Calculated properties

crystal & space group & system & theory & remark & result & experiment \\
\hline
GaBN$_2$ & P3m1 & - & HSE06@PBE & - & theoretical largest energy gap near the Fermi level 4.439 eV; theoretical E$_{LUMO}$ − E$_{HOMO}$ 4.439 eV & - \\
W$_2$Se$_3$Te & P$\bar{1}$ & neutral vacant Te site, cell size N$_{atoms}$ = 24 & rev-vdW-DF2 & - & theoretical largest energy gap near the Fermi level 0.454 eV; theoretical E$_{LUMO}$ − E$_{HOMO}$ 0.454 eV & - \\
MgZn2O3 & P63mc & neutral O vacancy (next to 4 Zn), 36-atom cell & PBE & - & theoretical largest energy gap near the Fermi level 1.369 eV; theoretical E$_{LUMO}$ − E$_{HOMO}$ 1.369 eV & MgZn2O3 (alloy, P63mc): band gap = 3.99 eV (film, optical transmission) \\
ZnSiN$_2$ & P3m1 & neutral vacant N site (next to 1 Si), cell size N$_{atoms}$ = 36 & HSE06@PBE & - & theoretical largest energy gap near the Fermi level 1.193 eV; theoretical E$_{LUMO}$ − E$_{HOMO}$ 0.790 eV; total spin magnetic moment of the cell 1 Bohr magnetons; largest on-site spin moment 0.142 Bohr magnetons & - \\
inverse perovskite LiSrH$_3$ & Pm$\bar{3}$m & neutral vacant H site, cell size N$_{atoms}$ = 40 & WC & - & theoretical largest energy gap near the Fermi level 0.932 eV; theoretical E$_{LUMO}$ − E$_{HOMO}$ 0.000 eV & - \\
Pb$_2$TeS & R$\bar{3}$m & Se-for-S substitution, -1.5% biaxial strain in the (0001) plane (cubic {111}), 1 in 7 substituted & HSE06 & - & theoretical largest energy gap near the Fermi level 0.953 eV; theoretical E$_{LUMO}$ − E$_{HOMO}$ 0.953 eV & - \\
InAlSb2 & P3m1 & under -1.2% of biaxial strain in the (0001) plane & mBJ & - & theoretical largest energy gap near the Fermi level 0.834 eV; theoretical E$_{LUMO}$ − E$_{HOMO}$ 0.834 eV & - \\
La$_3$AgSiS$_7$ & P6$_3$ & - & HSEsol & - & theoretical largest energy gap near the Fermi level 2.901 eV; theoretical E$_{LUMO}$ − E$_{HOMO}$ 2.901 eV & - \\
W4S3Se5 & P3m1 & - & LAK & - & theoretical largest energy gap near the Fermi level 0.906 eV; theoretical E$_{LUMO}$ − E$_{HOMO}$ 0.906 eV & - \\
zinc-blende SiGe & - & B-for-Si substitution, 1-in-16 replacement & r2SCAN & - & theoretical largest energy gap near the Fermi level 0.702 eV; theoretical E$_{LUMO}$ − E$_{HOMO}$ 0.000 eV & Si0.5Ge0.5 (alloy, amorphous): optical gap = 1.43 eV (film, hydrogenated a-Si,Ge:H, about 50 at.% Ge, magnetron sputtered, Tauc plot) \\
Na$_2$HPO$_4$ & P2$_1$ & Cl-for-O substitution (site 4 of 4), 1-in-16 replacement & r2SCAN & - & theoretical largest energy gap near the Fermi level 1.710 eV; theoretical E$_{LUMO}$ − E$_{HOMO}$ 1.578 eV & - \\
MgO & P4$_2$/mnm & Cu-for-Mg substitution, 1-in-16 replacement & PBEsol & - & theoretical largest energy gap near the Fermi level 1.007 eV; theoretical E$_{LUMO}$ − E$_{HOMO}$ 0.827 eV & undoped MgO (phase not stated): band gap = 7.8 eV (bulk value, approximate) \\
Ru$_4$GeSi$_3$ & R3 & - & HSE06 & - & theoretical largest energy gap near the Fermi level 0.839 eV; theoretical E$_{LUMO}$ − E$_{HOMO}$ 0.839 eV & - \\
Mg3Cd5Se2Te6 & R3m & neutral Se vacancy (next to 4 Cd), 48-atom cell & HSE06@PBE & - & theoretical largest energy gap near the Fermi level 1.809 eV; theoretical E$_{LUMO}$ − E$_{HOMO}$ 1.809 eV & - \\
SnGe$_2$SiO$_8$ & Imm2 & B-for-Ge substitution (site 2 of 2), 25% B substitution & PBEsol & doubtful: the moment doesn't fit the electron count, so bands are partly filled on this k-mesh & theoretical largest energy gap near the Fermi level 1.911 eV; theoretical E$_{LUMO}$ − E$_{HOMO}$ 0.000 eV & - \\
scheelite-type BaWO$_4$ & - & neutral interstitial O, cell size N$_{atoms}$ = 24 & PBE & - & theoretical largest energy gap near the Fermi level 3.730 eV; theoretical E$_{LUMO}$ − E$_{HOMO}$ 3.730 eV & - \\
In$_5$AlN$_6$ & P3m1 & - & PBE0 & - & theoretical largest energy gap near the Fermi level 1.688 eV; theoretical E$_{LUMO}$ − E$_{HOMO}$ 1.688 eV & - \\
HfWO$_5$ & Pmma & neutral interstitial O, cell size N$_{atoms}$ = 28 & PBEsol & - & theoretical largest energy gap near the Fermi level 0.227 eV; theoretical E$_{LUMO}$ − E$_{HOMO}$ 0.000 eV & - \\
TaNbO$_5$ & P2$_1$/m & neutral Ta-on-Nb antisite defect, cell size N$_{atoms}$ = 28 & PBE & - & theoretical largest energy gap near the Fermi level 1.996 eV; theoretical E$_{LUMO}$ − E$_{HOMO}$ 1.996 eV & - \\
In3GaTeSe3 & P3m1 & - & PBE+D4 & - & theoretical largest energy gap near the Fermi level 0.261 eV; theoretical E$_{LUMO}$ − E$_{HOMO}$ 0.261 eV & - \\
La$_2$GaAlO$_6$ & R$\bar{3}$ & - & r2SCAN & - & theoretical largest energy gap near the Fermi level 4.901 eV; theoretical E$_{LUMO}$ − E$_{HOMO}$ 4.901 eV & - \\
beta-Ge3N4 & P63/m & neutral Ge vacancy, 28-atom cell & PBE & - & theoretical largest energy gap near the Fermi level 0.783 eV; theoretical E$_{LUMO}$ − E$_{HOMO}$ 0.000 eV & - \\
PbZnO2 & P4/nmm & under +2% of biaxial strain in the (001) plane (on the ordered crystal's own axes) & PBEsol & - & theoretical largest energy gap near the Fermi level 0.278 eV; theoretical E$_{LUMO}$ − E$_{HOMO}$ 0.278 eV & - \\
MgZn$_5$O$_6$ & Cm & Cu-for-Zn substitution (site 5 of 5), 1-in-15 replacement & r2SCAN & - & theoretical largest energy gap near the Fermi level 0.512 eV; theoretical E$_{LUMO}$ − E$_{HOMO}$ 0.512 eV & - \\